First-principles data

When CsInI2 (space group C2/c) is calculated with DFT-r2SCAN, the a-axis lattice constant is 10.88 Å, the unit-cell edge length b is 10.52 Å, the c lattice constant is 8.752 Å, the calculated density is 3.985 g/cm3, the average nearest-neighbor distance is 3.368 Å and the interaxial angle β in the conventional cell is 123.5 °.
When tetragonal ordered Cs0.5Rb0.5CdP (space group P4mm) (-1.6% equibiaxial strain in (001)) is calculated with DFT-HSE06, the a-axis lattice constant is 4.468 Å, the c lattice constant is 8.677 Å, the calculated density is 4.843 g/cm3, the average nearest-neighbor distance is 2.969 Å, the shortest center-to-vertex distance in the P coordination polyhedron is 2.713 Å and the longest P–X distance (X = first-shell neighbor) is 2.729 Å.
When orthorhombic BaSi6N8O (space group Imm2) is calculated with DFT-r2SCAN, the a-axis lattice constant is 8.120 Å, the unit-cell edge length b is 9.716 Å, the c lattice constant is 4.840 Å, the calculated density is 3.774 g/cm3, the average nearest-neighbor distance is 1.749 Å and the shortest center-to-vertex distance in the Ba coordination polyhedron is 2.808 Å. As measured, BaSi6N8O (Imm2) has a = 8.063, b = 9.665, c = 4.831 Å (X-ray diffraction, on the paper's own axes).
When hexagonal Ti6HfAl (space group P-6m2) (-0.5% equibiaxial strain in (0001)) is calculated with DFT-r2SCAN, the a-axis lattice constant is 5.880 Å, the c lattice constant is 4.699 Å, the calculated density is 5.814 g/cm3, the average nearest-neighbor distance is 2.895 Å, the shortest center-to-vertex distance in the Al coordination polyhedron is 2.887 Å and the longest Al–X distance (X = first-shell neighbor) is 2.940 Å.